First-principles data

crystal	symmetry	system	theory	remark	result	lab value
MnCoNi₆	C2/m, No. 12	+1% biaxial strain in the (001) plane	r2SCAN	-	mean density of states in a window of roughly ±0.2 eV centred on EF 0.883 states/eV per atom; spin polarisation of the electronic states near the Fermi level -66.89 %; maximum atom-resolved spin moment 3.669 Bohr magnetons	-
Ru₂RhPt	P3m1, No. 156	-1.2% uniaxial strain along [1-100]	PBE	doubtful: the k-mesh, or the interpolation on it, may be too coarse	mean density of states in a window of roughly ±0.2 eV centred on EF 1.214 states/eV per atom	-
SiO2	Pna21	+0.75% shear strain between [100] and [010]	PBE	-	E(ε) − E(0) 0.080 meV per atom; τ_shear 0.219 GPa	-
CdZnO₂	R3m, No. 160	-	HSE06+D3(BJ)	-	calculated bandgap energy 1.38 eV	-
ZnPb₃O₄	P4mm, No. 99	+1% uniaxial strain along [100], other dimensions held	revPBE+D3(BJ)	-	directionally averaged hole effective mass (harmonic mean) 2.825 m₀; E(ε) − E(0) 0.476 meV per atom; uniaxial stress σ (positive in tension) 0.874 GPa	-
Ba₂HfZrO₆	P4/mmm, No. 123	-	HSE03	-	calculated smallest direct gap 4.784 eV	-
In₄As₃Sb	Cm, No. 8	-	MACE-MPA-0 (machine-learned potential)	-	E_form -0.21 eV/atom	-
SrZn₂Sb₂	P3̄m1, No. 164	-	MS2	-	mean density of states in a window of roughly ±0.2 eV centred on EF 0.034 states/eV per atom	-
Sn3SSe5	P3m1	-	SevenNet-0+D3(BJ) (machine-learned potential)	-	bulk modulus B 40 GPa	-
NbRuCoNi	Pmmm, No. 47	-	r2SCAN	-	mean density of states in a window of roughly ±0.2 eV centred on EF 0.559 states/eV per atom; mean magnitude of the group velocity on the Fermi surface 4.253 10⁵ m/s; spin polarisation of the electronic states near the Fermi level -51.29 %; maximum atom-resolved spin moment 1.454 Bohr magnetons	-
Co₂Ni₂GeSi₃	Pm, No. 6	-	revPBE	-	mean density of states in a window of roughly ±0.2 eV centred on EF 0.377 states/eV per atom	-
Sc₂YGaN₄	Pmmm, No. 47	-	PBEsol	without LO-TO splitting	maximum zone-center phonon frequency (no LO-TO splitting) 608 cm⁻¹	-
LuBa₂Cu₃O₆	P4/mmm, No. 123	-1% biaxial strain in the (110) plane	PBEsol	-	mean density of states in a window of roughly ±0.4 eV centred on EF 0.360 states/eV per atom; E(ε) − E(0) 1.616 meV per atom; average in-plane stress (tensile positive) -1.974 GPa	-
Sc₆CoTe₂	P6̄2m, No. 189	-1.5% uniaxial strain along [0001]	PBE	-	calculated bandgap energy 0.00 eV	-
SrCaTi₂O₆	I4̄2m, No. 121	-	r2SCAN+D3(BJ)-ATM	-	atomic volume 11.5 Å3/atom	-
MoSeTe	P-6m2	-	r2SCAN	-	directionally averaged hole effective mass (harmonic mean) 0.986 m₀	-
CdZnNI	R3m, No. 160	-	r2SCAN	-	E_form 0.10 eV/atom	-
SnSiGe2	R3m	+2% biaxial strain in the (0001) plane	GFN1-xTB (tight binding)	-	E(ε) − E(0) 7.332 meV per atom; average in-plane stress (tensile positive) 2.224 GPa	-
Ba2HfZrTe6	P-3m1	-	PBE	-	lattice parameter a 7.807 Å; length of lattice vector c 6.638 Å; crystal density 6.208 g cm⁻³; average nearest-neighbor distance 3.092 Å; shortest Ba–neighbor distance in the first coordination shell 3.895 Å; first-shell Ba bond distance (max.) 3.993 Å	-
cubic perovskite BaZrO₃	-	+1.5% biaxial strain in the (001) plane	AM05	-	E(ε) − E(0) 6.792 meV per atom; average in-plane stress (tensile positive) 4.931 GPa	-
NbAs	I41md	+3% biaxial strain in the (100) plane	PBEsol	-	length of lattice vector c 11.94 Å; crystal density 7.882 g cm⁻³; average nearest-neighbor distance 2.626 Å; shortest Nb–neighbor distance in the first coordination shell 2.621 Å; first-shell Nb bond distance (max.) 2.647 Å; strain along the (100) plane normal -2.732 %	unstrained NbAs (I41md): a = 3.45, c = 11.671 Å (single crystal, 295 K, single-crystal X-ray diffraction); unstrained NbAs (tetragonal, I41md): density 7.93 g/cm³
ZrSn₃S₈	P3̄m1, No. 164	-	rVV10	-	E_form -0.80 eV/atom	-
ScSbSeTe2	-	sheet, +2% biaxial strain in its plane	GLLB-SC	-	CBM effective mass 0.33 m₀	-
α-GeTe	R3m, No. 160	at 1.5 GPa	PBEsol	-	atomic volume 25.4 Å3/atom	GeTe (Fm-3m) at ambient pressure: volume 27.16 Å³/atom (diffraction)